Ag2Ga2STe3 in #5, under 1.5 GPa by r2SCAN => V/N 27.3 Å³/atom
AsLaPd in #109 by SevenNet-l3i5 (machine-learned potential) => G_Hill 18.32 GPa, aggregate Young's modulus Y (VRH) 51.46 GPa, C11 119.4 GPa, C12 67.87 GPa, C13 73.48 GPa, C33 144.6 GPa
CdHgS3SeZn2 in #6, -2.4% (001) biaxial strain by PBEsol (remark: without LO-TO splitting) => highest-frequency Γ mode without LO–TO splitting 327 cm^-1
SrV2PdS8 in P-3 by PET-MAD-S 1.6 (machine-learned potential) => G_Hill 13.06 GPa, aggregate Young's modulus Y (VRH) 35.50 GPa, C11 58.27 GPa, C12 37.75 GPa, C13 31.24 GPa, C33 60.10 GPa
CsK2As in Fm-3m by LDA+SOC (remark: doubtful: it includes the strain energy of another functional's geometry) => E_f -0.36 eV per atom
Cu2MgSiTe4 in #121 by PBEsol => V/N 27.2 Å³/atom
ordered Ta0.25Nb0.75Mo in #47 by HISS => calculated band-gap energy 0.00 eV
SrNiF6 in R-3m, -3% biaxial strain in the (11-20) plane by r2SCAN+rVV10 => V/N 11.4 Å³/atom [lab value: unstrained SrNiF6 (R-3m): volume 12.02 Å³/atom (diffraction)]